Calculated properties

crystal	space group	functional	remark	result	measured
Ba2CuWO6	I4/mmm	r²SCAN	-	site magnetic moment (max.) 0.68 μ_B; magnetization 0.00 T; energy of the lowest non-ferromagnetic order relative to the ferromagnetic state -33 meV per magnetic atom	-
spinel CoRh2O4	-	PBE0	-	site magnetic moment (max.) 2.52 μ_B; magnetization 0.00 T; energy of the lowest non-ferromagnetic order relative to the ferromagnetic state -4 meV per magnetic atom	ordered moment 3.11 μB (cubic spinel, for Co, 4 K, neutron powder diffraction)
Sr16MnV7O32	Pmmm	r²SCAN+U	the magnetic order is undecided	site magnetic moment (max.) 3.30 μ_B; magnetization 0.00 T; energy of the lowest non-ferromagnetic order relative to the ferromagnetic state -1 meV per magnetic atom	-
(H3O)4HfOsF12	P-1	r²SCAN+rVV10	the magnetic order is undecided	site magnetic moment (max.) 0.99 μ_B; magnetization 0.08 T; energy of the lowest non-ferromagnetic order relative to the ferromagnetic state 0.0 meV per magnetic atom	-
Mn5Ge	P-3m1	r²SCAN	-	site magnetic moment (max.) 3.78 μ_B; magnetization 0.46 T; spin polarization ratio at the Fermi energy (absolute value) 22 %; energy of the lowest non-ferromagnetic order relative to the ferromagnetic state -168 meV per magnetic atom	-
Er2CuGe4O12	P-1	r²SCAN	4f moments left out; the magnetic order is undecided	site magnetic moment (max.) 0.70 μ_B; magnetization 0.05 T	-
PuNiC2	Amm2	r²SCAN	-	site magnetic moment (max.) 4.69 μ_B; magnetization 0.00 T; spin polarization ratio at the Fermi energy (absolute value) 0.00 %; energy of the lowest non-ferromagnetic order relative to the ferromagnetic state -20 meV per magnetic atom	-
SrGdBi	I4/mmm	PBEsol	-	site magnetic moment (max.) 7.36 μ_B; magnetization 0.90 T; spin polarization ratio at the Fermi energy (absolute value) 17 %; energy of the lowest non-ferromagnetic order relative to the ferromagnetic state 4 meV per magnetic atom	-
CaV3O6	P2_1/c	r²SCAN+U	-	site magnetic moment (max.) 1.49 μ_B; magnetization 0.54 T; energy of the lowest non-ferromagnetic order relative to the ferromagnetic state 5 meV per magnetic atom	-
Hf2TaMn3	P-3m1	r²SCAN	-	site magnetic moment (max.) 0.89 μ_B; magnetization 0.18 T; spin polarization ratio at the Fermi energy (absolute value) 74 %; energy of the lowest non-ferromagnetic order relative to the ferromagnetic state 10 meV per magnetic atom	-
B2 HfCo	Pm-3m	r²SCAN	-	site magnetic moment (max.) 1.44 μ_B; magnetization 0.35 T; spin polarization ratio at the Fermi energy (absolute value) 63 %; energy of the lowest non-ferromagnetic order relative to the ferromagnetic state 34.1 meV per magnetic atom	-
YMnGa	Pnma	r²SCAN	-	site magnetic moment (max.) 3.93 μ_B; magnetization 0.00 T; spin polarization ratio at the Fermi energy (absolute value) 0.00 %; energy of the lowest non-ferromagnetic order relative to the ferromagnetic state -71 meV per magnetic atom	-
MnAl2O4 spinel	Fd-3m	r²SCAN	-	site magnetic moment (max.) 3.95 μ_B; magnetization 0.00 T; energy of the lowest non-ferromagnetic order relative to the ferromagnetic state -40 meV per magnetic atom	ordered moment 3.58 μB (spinel, for Mn, 4.2 K, tetrahedral site, inversion 0.042, not corrected for inversion, neutron diffraction)
ScZrMnNi3	R3m	r²SCAN	-	site magnetic moment (max.) 3.14 μ_B; magnetization 0.41 T; spin polarization ratio at the Fermi energy (absolute value) 1 %; energy of the lowest non-ferromagnetic order relative to the ferromagnetic state 63 meV per magnetic atom	-
MoCoAs	Pnma	r²SCAN	-	site magnetic moment (max.) 0.72 μ_B; magnetization 0.02 T; spin polarization ratio at the Fermi energy (absolute value) 37 %	-
Mn2O3	Pbca	r²SCAN+U	-	site magnetic moment (max.) 3.43 μ_B; magnetization 1.76 T; energy of the lowest non-ferromagnetic order relative to the ferromagnetic state 10 meV per magnetic atom	ordered moment 3.1 μB (for Mn, 2 K, neutron powder diffraction)